Compound & Space group & measured & Functional & Result \\
\hline
orthorhombic PbCsCl$_{3}$ & No. 62 & - & DD-r²SCANH with spin-orbit coupling & DD-r2SCANH minimum direct gap minus fundamental gap 0.00 eV \\
Mg3In2Cl8 & P63mc & - & HSE & mean atomic volume 29.7 Å^3/atom \\
Mo$_{3}$W$_{13}$S$_{31}$ & No. 160 & - & r²SCAN+rVV10 & mass per unit volume 7.07 g cm⁻³; decomposition energy ΔE$_{d}$ (compound minus competing phases) 38 meV atom⁻¹; cohesion energy 5.62 eV atom⁻¹ \\
In$_{3}$PS$_{3}$ & No. 31 & - & r²SCAN+rVV10 & B$_{0}$ 33 GPa \\
Na2MoO4 & Fd-3m & volume 13.50 Å³/atom (298 K, diffraction) & r²SCAN & mean atomic volume 13.3 Å^3/atom \\
Th$_{2}$Sc$_{3}$CsSe$_{6}$(0001) slab & No. 166 & - & r²SCAN & vacuum work function 1.92 eV \\
LiY2AsO6 & P21/c & - & r²SCAN & mean atomic volume 10.7 Å^3/atom \\
AlV(P2O7)2 & P-1 & - & r²SCAN+rVV10 & decomposition energy ΔE$_{d}$ (compound minus competing phases) 26 meV atom⁻¹ \\
AlZnSbTe & No. 9 & - & r²SCAN+rVV10 & formation energy per atom -0.35 eV atom⁻¹ \\
BiP7 & P213 & - & HSE & calculated E$_{gap}$ 2.15 eV \\
Ti$_{3}$O(0001) slab & No. 163 & - & r²SCAN & vacuum work function 4.58 eV \\
NiCu2Be2 & I4/mmm & - & r²SCAN & formation energy per atom -0.23 eV atom⁻¹ \\
Pb2ThO4 & P4/nmm & - & r²SCAN+U & mass per unit volume 9.16 g cm⁻³; decomposition energy ΔE$_{d}$ (compound minus competing phases) 17 meV atom⁻¹ \\
SiOS & C2 & - & r²SCAN & mass per unit volume 1.95 g cm⁻³; decomposition energy ΔE$_{d}$ (compound minus competing phases) 64 meV atom⁻¹; cohesion energy 5.31 eV atom⁻¹ \\
Be$_{3}$MgS$_{4}$ & No. 156 & - & HSE & mean atomic volume 15.6 Å^3/atom \\
SnTiF$_{6}$ & No. 148 & - & r²SCAN & mean atomic volume 15.8 Å^3/atom \\